HfRh3B in Pm-3m, cubic; DFT-r2SCAN; pressure derivative of the highest mode frequency: 5.0 cm-1/GPa; γ_i of the highest-frequency mode: 2.13; minimum mode Grüneisen parameter for frequencies at or above 50 cm-1: 1.6; K: 243 GPa
WCo7 in P-6m2; DFT-r2SCAN; pressure derivative of the highest mode frequency: 2.6 cm-1/GPa; γ_i of the highest-frequency mode: 2.14; minimum mode Grüneisen parameter for frequencies at or above 50 cm-1: 2.0; K: 232 GPa
DyAl3 in R-3m, rhombohedral; DFT-r2SCAN; pressure derivative of the highest mode frequency: 1.5 cm-1/GPa; γ_i of the highest-frequency mode: 0.37; minimum mode Grüneisen parameter for frequencies at or above 50 cm-1: 0.37; K: 78 GPa
ordered Zr0.5Ti0.5N in R-3m, rhombohedral; DFT-r2SCAN; pressure derivative of the highest mode frequency: 3.2 cm-1/GPa; γ_i of the highest-frequency mode: 1.61; minimum mode Grüneisen parameter for frequencies at or above 50 cm-1: 1.61; K: 269 GPa
chalcopyrite CuBSe2; DFT-r2SCAN; pressure derivative of the highest mode frequency: 7.0 cm-1/GPa; γ_i of the highest-frequency mode: 1.18; minimum mode Grüneisen parameter for frequencies at or above 50 cm-1: -0.1; K: 98 GPa
Ti4GeC3 in P63/mmc, hexagonal; DFT-r2SCAN; pressure derivative of the highest mode frequency: 3.6 cm-1/GPa; γ_i of the highest-frequency mode: 1.04; minimum mode Grüneisen parameter for frequencies at or above 50 cm-1: 1.03; K: 200 GPa
Li4Ga3Si3O12Br sodalite; DFT-r2SCAN; pressure derivative of the highest mode frequency: 4.0 cm-1/GPa; γ_i of the highest-frequency mode: 0.23; minimum mode Grüneisen parameter for frequencies at or above 50 cm-1: -0.8; K: 59 GPa
CaAl2O(BO3)2 in R-3c, rhombohedral; DFT-r2SCAN; pressure derivative of the highest mode frequency: 7.2 cm-1/GPa; γ_i of the highest-frequency mode: 0.61; minimum mode Grüneisen parameter for frequencies at or above 50 cm-1: -11.7; K: 109 GPa
ZrCu2Zn in Fm-3m, cubic; DFT-r2SCAN; pressure derivative of the highest mode frequency: 2.8 cm-1/GPa; γ_i of the highest-frequency mode: 1.70; minimum mode Grüneisen parameter for frequencies at or above 50 cm-1: 1.7; K: 136 GPa
MnScO3 in P63cm, hexagonal; r²SCAN+U; pressure derivative of the highest mode frequency: 4.6 cm-1/GPa; γ_i of the highest-frequency mode: 1.14; minimum mode Grüneisen parameter for frequencies at or above 50 cm-1: -0.6; K: 186 GPa
silver(I) nitrite in Imm2, orthorhombic; r²SCAN+rVV10; pressure derivative of the highest mode frequency: 1.4 cm-1/GPa; γ_i of the highest-frequency mode: 0.04; minimum mode Grüneisen parameter for frequencies at or above 50 cm-1: -0.8; K: 37 GPa
HgCd2S3 in Cc, monoclinic; r²SCAN+rVV10; pressure derivative of the highest mode frequency: 6.8 cm-1/GPa; γ_i of the highest-frequency mode: 1.43; minimum mode Grüneisen parameter for frequencies at or above 50 cm-1: -1.0; K: 63 GPa
Mg6ZrO8 in Fm-3m, cubic; DFT-r2SCAN; pressure derivative of the highest mode frequency: 2.6 cm-1/GPa; γ_i of the highest-frequency mode: 0.51; minimum mode Grüneisen parameter for frequencies at or above 50 cm-1: 0.51; K: 137 GPa
rocksalt scandium(III) nitride; DFT-r2SCAN; pressure derivative of the highest mode frequency: 4.2 cm-1/GPa; γ_i of the highest-frequency mode: 3.02; minimum mode Grüneisen parameter for frequencies at or above 50 cm-1: 3.02; K: 213 GPa; vs measured: bulk modulus = 221 GPa (powder, synchrotron XRD in a diamond anvil cell to 53.9 GPa)
SrNi12B6 in R-3m, rhombohedral; DFT-r2SCAN; pressure derivative of the highest mode frequency: 5.3 cm-1/GPa; γ_i of the highest-frequency mode: 1.58; minimum mode Grüneisen parameter for frequencies at or above 50 cm-1: 0.2; K: 186 GPa
Zn2SeS in R3m; DFT-r2SCAN; pressure derivative of the highest mode frequency: 6.3 cm-1/GPa; γ_i of the highest-frequency mode: 1.48; minimum mode Grüneisen parameter for frequencies at or above 50 cm-1: -1.1; K: 71 GPa
Cu3SbSe4 in I-42m, tetragonal; DFT-r2SCAN; pressure derivative of the highest mode frequency: 4.6 cm-1/GPa; γ_i of the highest-frequency mode: 1.46; minimum mode Grüneisen parameter for frequencies at or above 50 cm-1: -1.9; K: 66 GPa
niobium(II) oxide in Pm-3m, cubic; DFT-r2SCAN; pressure derivative of the highest mode frequency: 5.4 cm-1/GPa; γ_i of the highest-frequency mode: 2.78; minimum mode Grüneisen parameter for frequencies at or above 50 cm-1: -0.47; K: 256 GPa
Zr5Pt3 in P63/mcm, hexagonal; DFT-r2SCAN; pressure derivative of the highest mode frequency: 2.1 cm-1/GPa; γ_i of the highest-frequency mode: 1.25; minimum mode Grüneisen parameter for frequencies at or above 50 cm-1: 1.1; K: 156 GPa
BaTaS3 in P63/mmc, hexagonal; DFT-r2SCAN; pressure derivative of the highest mode frequency: 5.5 cm-1/GPa; γ_i of the highest-frequency mode: 0.73; minimum mode Grüneisen parameter for frequencies at or above 50 cm-1: 0.4; K: 53 GPa
manganese(II) selenate in Pnma, orthorhombic; r²SCAN+U; pressure derivative of the highest mode frequency: 4.6 cm-1/GPa; γ_i of the highest-frequency mode: 0.29; minimum mode Grüneisen parameter for frequencies at or above 50 cm-1: -1.2; K: 58 GPa
BaSrO2 in R-3m; DFT-r2SCAN; pressure derivative of the highest mode frequency: 5.6 cm-1/GPa; γ_i of the highest-frequency mode: 1.14; minimum mode Grüneisen parameter for frequencies at or above 50 cm-1: 1.14; K: 83 GPa
Cu2InAlTe4 in I-4, tetragonal; r²SCAN+rVV10; pressure derivative of the highest mode frequency: 7.6 cm-1/GPa; γ_i of the highest-frequency mode: 1.39; minimum mode Grüneisen parameter for frequencies at or above 50 cm-1: -1.6; K: 55 GPa
W4Ni2C in Fd-3m; DFT-r2SCAN; pressure derivative of the highest mode frequency: 3.6 cm-1/GPa; γ_i of the highest-frequency mode: 1.67; minimum mode Grüneisen parameter for frequencies at or above 50 cm-1: 1.17; K: 328 GPa